At the SCAN level, C15 ZrV2 (-0.5% biaxial strain in the (110) plane) shows a volume per atom of 16.2 Å³ per atom. As measured, unstrained ZrV2 (Fd-3m) has a volume of 17.23 Å³/atom (diffraction). According to rev-vdW-DF2, WMo3Te8 (Imm2) (+3% biaxial strain in the (010) plane) has a mean biaxial stress (tension positive) of 4.084 GPa. According to PBE+D3(BJ), cinnabar (mercuric sulfide) (-1.5% biaxial strain in the (10-10) plane) has a c-axis lattice parameter of 9.368 Å, a theoretical density of 8.250 g/cc, a mean distance to the closest neighbouring atom of 2.411 Å, a minimum first-shell distance around S of 2.408 Å, a longest center-to-vertex distance in the S coordination polyhedron of 2.414 Å and a relative change in the (10-10) interplanar spacing of 1.340 %. Measurements on unstrained HgS (cinnabar, P3121) find a = 4.149, c = 9.495 Å (298 K, X-ray diffraction) and a density of 8.187 g/cm³ (298 K, X-ray density). According to PBE, RuIr3O8 (R-3) (remark: without LO-TO splitting) has a highest optical phonon frequency at Γ of 668 cm-1.